compound; symmetry; system; functional; remark; result; lab value
MnFe7; P2/m; +1% biaxial strain in the (001) plane; MEAM (force field); -; volume per atom 12 Å³ per atom; -
tetragonal BaTiO3; P4mm; -; PBE; -; volume per atom 13 Å³ per atom; volume 12.86 Å³/atom (diffraction)
Pb2ScTaO6; Amm2; -; PBEsol; -; static ε_r 52; PbSc0.5Ta0.5O3 (alloy): static permittivity 2000 (ceramic, 313 K, at 1 kHz, under 4 V/um bias)
CuAu-ordered InGaP2; -; -; PBE; -; "cell length a 4.041 Å; unit-cell parameter c 5.765 Å; crystal density 4.347 g/cm³; average distance from each atom to its closest neighbor 2.449 Å; shortest Ga–neighbor distance in the first coordination shell 2.415 Å; first-shell Ga bond distance (max.) 2.415 Å"; -
Ga2Al2N3As; Pm; +2% uniaxial strain along [100]; PBEsol; -; "cell length a 5.588 Å; b-axis lattice constant 3.323 Å; unit-cell parameter c 5.823 Å; crystal density 4.767 g/cm³; average distance from each atom to its closest neighbor 1.989 Å; shortest Al–neighbor distance in the first coordination shell 1.851 Å"; -
AgCuAl2; P2/m; +2.4% biaxial strain in the (001) plane; r2SCAN; -; volume per atom 15 Å³ per atom; -
WReS3Te; P3m1; -; MACE-MPA-0 (machine-learned potential); doubtful: it includes the strain energy of another functional's geometry; formation energy -0.3 eV/atom; -
Ag5NBr2; R-3m; -; r2SCAN; -; near-Fermi-level density of states (DOS, window half-width ≈ 0.2 eV) 0.183 states/eV per atom; -
Ru2NiAgAl4; R-3m; -; SevenNet-0 (machine-learned potential); -; bulk elastic modulus 156 GPa; -
SiO2; P6222; +3% biaxial strain in the (11-20) plane, other dimensions held; LDA; doubtful; harmonic average of the effective mass of holes over crystal directions 2.866 m_0; -
Pb3HfZr2S9; P3m1; -; r2SCAN+rVV10; doubtful: it includes the strain energy of another functional's geometry; formation energy -1.3 eV/atom; -
SnSTe; P6_3mc; on the lattice of WSTe; r2SCAN+D3(BJ); -; calculated bandgap 0.0 eV; -
SnSi4; Cm; -1% biaxial strain in the (010) plane; HSE06@PBE; -; calculated E_g (direct) 1.067 eV; -
NaMgAs; P4/nmm; -0.5% uniaxial strain along [100]; LDA; -; "strain energy per atom 0.140 meV per atom; stress along the uniaxial loading direction (positive for tension) -0.408 GPa"; -
AgCuAl; C2/m; +1.5% biaxial strain in the (001) plane; r2SCAN; -; calculated bandgap 0.0 eV; -
WS2; -; sheet, -1.5% biaxial strain in its plane; HSE06; -; CBM depth below vacuum 3.4 eV; -
MgZn2O3; P6_3mc; -; PBEsol; -; calculated bandgap 1.2 eV; MgZn2O3 (alloy, P63mc): band gap 3.99 eV (film, optical transmission)
TiSn3Se8; P2/m; +0.75% biaxial strain in the (100) plane; vdW-DF2; doubtful: it relaxed to a cell whose proportions differ from the given one's by over 8%; "near-Fermi-level density of states (DOS, window half-width ≈ 0.4 eV) 0.633 states/eV per atom; strain energy per atom 0.575 meV per atom; average in-plane stress (tensile positive) 0.455 GPa"; -
Br2Cl3F3; Cm; -3.6% uniaxial strain along [010], other dimensions held; LDA; doubtful: it relaxed to a cell whose proportions differ from the given one's by over 8%; "strain energy per atom 2.497 meV per atom; stress along the uniaxial loading direction (positive for tension) -1.217 GPa"; -
PdNi2; C2/c; -0.8% biaxial strain in the (010) plane; PBEsol; -; "cell length a 4.417 Å; b-axis lattice constant 7.724 Å; unit-cell parameter c 4.423 Å; crystal density 10.48 g/cm³; average distance from each atom to its closest neighbor 2.517 Å; shortest Ni–neighbor distance in the first coordination shell 2.514 Å"; -
Zr3HfO8; P-4m2; -; PBEsol; -; effective mass of electrons 0.81 m_0; -
Zr2TiO6; I4/mmm; -; rigid-ion Morse (force field); -; volume per atom 11 Å³ per atom; -
ScIn2GaO6; R-3; R-3 order with 100% unlike pairs; SCAN; doubtful: it includes the strain energy of another functional's geometry; total-energy difference E − E(ordered R3) 4.232 meV per atom; -
V3WSi8; Immm; -; r2SCAN; doubtful: it includes the strain energy of another functional's geometry; formation energy -0.4 eV/atom; -
Ca3ZrCAs2; P-6m2; -; MACE-MPA-0 (machine-learned potential); -; "C11 45.84 GPa; C12 69.19 GPa; C13 45.73 GPa; C33 59.64 GPa; C44 22.55 GPa"; -
Sc4Ga3N7; C2/m; -; r2SCAN; -; volume per atom 11 Å³ per atom; -
CoNi3Ge2Si2; Pm; -2.25% biaxial strain in the (001) plane, other dimensions held; PBE; -; "average distance from each atom to its closest neighbor 2.285 Å; shortest Ge–neighbor distance in the first coordination shell 2.299 Å; first-shell Ge bond distance (max.) 2.648 Å"; -
TaSnW2S8; Pmm2; -; LDA; -; volume per atom 18 Å³ per atom; -
W2Mo2Se7Te; Pm; -; PET-OMAD-S+D3(BJ) (machine-learned potential); -; frequency of the lowest Γ-point optical mode (negative values denote imaginary frequencies) 31.77 cm⁻¹; -
Cs2BaSi4; Ima2; -; LDA; doubtful: it includes the strain energy of another functional's geometry; formation energy -0.1 eV/atom; -
AuSbSSe; R3m; -; r2SCAN+D4; -; "near-Fermi-level density of states (DOS, window half-width ≈ 0.2 eV) 0.676 states/eV per atom; mean carrier speed at the Fermi energy 4.229 10⁵ m/s"; -
Zn2TiGeO6; R3; -; MACE-MPA-0 (machine-learned potential); -; frequency of the lowest Γ-point optical mode (negative values denote imaginary frequencies) 120.3 cm⁻¹; -